DFT results

Sc4Au4SnGe3 (space group P-43m) | AM05 | calculated band gap: 0.3 eV
C₂SiZr (space group P6₃mc) | PBEsol | calculated band gap: 0.8 eV
As₂CaGa₂ (space group R-3m), (11-20) face, 4.0 Å thick | rev-vdW-DF2 | calculated band gap: 1.0 eV
SSnTe (space group P3m1), 2D slab, 2 ML | WC | calculated band gap: 0.0 eV
InGa3Sb3As (space group Amm2) | r²SCAN+rVV10 | calculated band gap: 0.0 eV
ordered Ga₀.₅Al₀.₅As (space group P3m1), (11-20) face, 8.0 Å thick | HSE06 | calculated band gap: 2.1 eV
Co2Al (space group P-3m1) | LDA | calculated band gap: 0.0 eV
AlB₂Fe₂ (space group Cmmm) | PBEsol | calculated band gap: 0.0 eV [measured: band gap 0 eV (metallic, no gap)]
TaNbC2 (space group P-3m1), (10-10) surface, 13.5 Å film | r²SCAN+SOC | calculated band gap: 0.0 eV
fcc Cu | PBE+D3(BJ) | calculated band gap: 0.0 eV [measured: band gap 0 eV (a metal, no gap)]
GePd₂Si₃W₃ (space group Fmm2) | TPSS | calculated band gap: 0.0 eV
ferroelectric LiTaO3 (space group R3c) | HSEsol | calculated band gap: 5.2 eV [measured: band gap 4.8 eV (powder, UV-vis diffuse reflectance)]
BrIO₆Rb₂ (space group R3m) | HSE06@PBE | calculated band gap: 4.6 eV
BiSbS3 (space group Cm) | r²SCAN+rVV10 | calculated band gap: 1.2 eV
ordered LiCl₀.₆Br₀.₄ (space group R-3m) | PBE | calculated band gap: 5.4 eV
CdMg₂O₆Zn₃ (space group C2) | HSE06 | calculated band gap: 2.7 eV